Calculated properties

formula; space group; experiment; functional; result
monoclinic C3H3PN2; Cm; -; r2SCAN+D4; volume 13.5 Å³ per atom
Rb2CdF4; I4/mmm; -; DFT-r2SCAN; energy of formation -2.76 eV per atom
tetragonal FeP (iron(III) phosphide); P4_2/mmc; FeP (Pna21): volume = 11.65 Å³/atom (diffraction); DFT-PBE; volume 12.3 Å³ per atom
rhombohedral Sr3WO6 (tristrontium tungstate); R-3; -; DFT-r2SCAN; volume 14.9 Å³ per atom
rhombohedral MgTa2B6; R-3m; -; DFT-PBE; "density 9.09 g/cm³; cohesive energy 6.76 eV/atom; states at Fermi level 0.08 per eV per atom"
TbB3O6; Ibam; -; DFT-PBE; density 4.72 g/cm³
ScHfFe4; R-3m; -; DFT-r2SCAN; "density 8.53 g/cm³; energy above competing phases -4 meV/atom; cohesive energy 5.07 eV/atom; states at Fermi level 0.32 per eV per atom"
monoclinic Na2TiTeO6; P2_1/c; -; r2SCANh; volume 10.8 Å³ per atom
monoclinic Al2VO4(PO4); C2; -; r2SCAN+U; "shear modulus 21.2 GPa; Young's modulus 32 GPa"
cubic BeB6; Fm-3m; -; DFT-PBE; volume 7.5 Å³ per atom
tetragonal BaAu6As2; P4/mmm; -; DFT-r2SCAN; bulk modulus 77 GPa
orthorhombic HfNiP; Pnma; -; DFT-PBE; net moment 0.00 μB per atom
ferroelectric sodium nitrite; -; -; DFT-HSE06; net moment 0.00 μB per atom
LiLuO2; P3m1; -; DFT-r2SCAN; energy of formation -3.11 eV per atom
hexagonal Cs3BO3 (cesium orthoborate); P6_3/mmc; -; DFT-PBE; "density 4.30 g/cm³; energy above competing phases 45 meV/atom; cohesive energy 4.36 eV/atom"
YTaOs4; F-43m; -; DFT-PBE; net moment 0.00 μB per atom